Computed values

* Zr2TiS6 (No. 162), P-31m site ordering, fraction of unlike pairs = 33%: vdW-DF3-opt1 (remark: doubtful: it includes the strain energy of another functional's geometry) energy difference ΔE with respect to the P-31m arrangement having 67% dissimilar-atom pairs 3.345 meV/atom
* Cr4Al (No. 87): DFT-PBEsol lowest q = 0 optical phonon frequency ν_opt (minus sign if imaginary) 231.1 cm⁻¹
* MgHg2Te3 (No. 164): mBEEF heat of formation -0.3 eV atom⁻¹
* Mg3Al2SiO8 (No. 8): DFT-PBEsol m_e* 0.35 mₑ
* C6H8N2O3 (No. 15), pressurized to 3 GPa: PET-OMAD-S+D3(BJ) (machine-learned potential) cell volume per atom 7 Å3/atom; vs experiment: C6H8N2O3 (C2/c) at ambient pressure: volume 9.15 Å³/atom (120 K, diffraction)
* Ta4MoSi3 (No. 140): SevenNet-l3i5 (machine-learned potential) (remark: without LO-TO splitting) maximum zone-center phonon frequency (no LO-TO splitting) 420 cm⁻¹
* C6H6N2OS2 (No. 4), pressurized to 0.5 GPa: rVV10 cell volume per atom 11 Å3/atom; vs experiment: C6H6N2OS2 (P21) at ambient pressure: volume 11.79 Å³/atom (203 K, diffraction)
* Ba8Te3SeH8 (No. 12): AM05 calculated E_g (direct) 1.873 eV
* W (Im-3m): DFT (LDA) average Fermi velocity 8.019 10⁵ m/s
* CrHfF6 (No. 139), collinear AFM, moments changing sign from one (001) plane to the next: DFT-r2SCAN total magnetic moment per atom 0.0 μB/atom
* Sc2GeO5 (No. 15), +2% uniaxial strain parallel to [010]: DFT-PBEsol calculated E_g (direct) 4.186 eV
* ScRhPtSn (No. 119): LDA (VWN) (remark: doubtful: the average over energy may be far from the value at the Fermi level itself, and can even change the other way) DOS near E_F (about ±0.2 eV) 0.472 states/eV per atom
* In2SnF6 (No. 225): DFT-PBEsol lowest q = 0 optical phonon frequency ν_opt (minus sign if imaginary) -54.66 cm⁻¹
* Sr2UCoO6 (No. 225): PBEsol+SOC (remark: doubtful) total magnetic moment per atom 0.1 μB/atom
* AuS2TaO7 (Cmcm): HSE06+D3(BJ) calculated energy gap 2.9 eV
* W2Si (P-31m): DFT-HSE06 DOS near E_F (about ±0.2 eV) 0.287 states/eV per atom
* ordered SnSe0.5Te0.5, free-standing 2D crystal, isotropic in-plane strain of -1%: LAK (remark: doubtful: it relaxed to a cell whose proportions differ from the given one's by over 8%) calculated E_g (direct) 1.669 eV
* MnFe5Ni6 (No. 65): SevenNet-0 (machine-learned potential) heat of formation 0.0 eV atom⁻¹
* Ba2IrN6 (No. 225), using the Ba2IrO6 cell parameters: DFT-r2SCAN DOS near E_F (about ±0.2 eV) 1.230 states/eV per atom
* Gd2AgZn (No. 123): PBEsol+U DOS near E_F (about ±0.2 eV) 0.709 states/eV per atom, average Fermi velocity 3.564 10⁵ m/s, degree of spin polarisation around E_F 25.77 %, largest on-site spin moment 7.025 μ_B
* SnPt3Te8 (No. 164), +2% biaxial (0001) strain at constant perpendicular cell length: r2SCAN+D3(BJ) nearest-neighbor distance averaged over all atoms 2.793 angstrom, distance from tellurium to the closest atom in its first coordination shell 2.723 angstrom, distance from Te to its farthest first-shell neighbor 3.577 angstrom
* SrCaMgAl7 (No. 115): PET-OMat-S (machine-learned potential) C44 17.42 GPa, ν (Hill average) 0.296, polycrystalline P-wave velocity 5.708 km/s, v_t (polycrystal) 3.074 km/s, Debye temperature Θ_D from the average sound velocity 362.2 K
* S (R-3m), at 1.5 GPa: optB88-vdW cell volume per atom 20 Å3/atom; vs experiment: S (Fddd) at ambient pressure: volume 26.15 Å³/atom (293 K, diffraction)
* V5NiGe4 (Pm): DFT-HSE06 heat of formation -0.2 eV atom⁻¹
* Ir2HgGa (No. 225): DFT-HSE06 cell volume per atom 16 Å3/atom
* Mg5FeNi2O8 (No. 123): MACE-MPA-0 (machine-learned potential) (remark: not the ground state; without LO-TO splitting) maximum zone-center phonon frequency (no LO-TO splitting) 454 cm⁻¹
* BiNb2Te3 (P-3m1), on the lattice of BiSb2Te3: rev-vdW-DF2 calculated energy gap 0.0 eV
* Ba5Hf4O13 (I4/mmm), +2% uniaxial strain along [001], other dimensions held: DFT-r2SCAN directional harmonic mean hole mass ⟨1/m_h*⟩⁻¹ 1.618 mₑ, strain energy per atom 4.371 meV/atom, uniaxial stress (tension positive) 4.733 GPa
* Cd6Se4TeS (No. 21): DFT (LDA) calculated E_g (direct) 0.294 eV
* CaZn7O12 (No. 204): DFT-r2SCAN cell volume per atom 10 Å3/atom
* Nb5W4Cr (No. 123): N12 cell volume per atom 16 Å3/atom
* Y3Sc3Al2N8 (No. 160), +1.5% uniaxial strain parallel to [1-100]: HISS calculated E_g (direct) 2.399 eV, strain energy per atom 2.270 meV/atom, uniaxial stress (tension positive) 4.080 GPa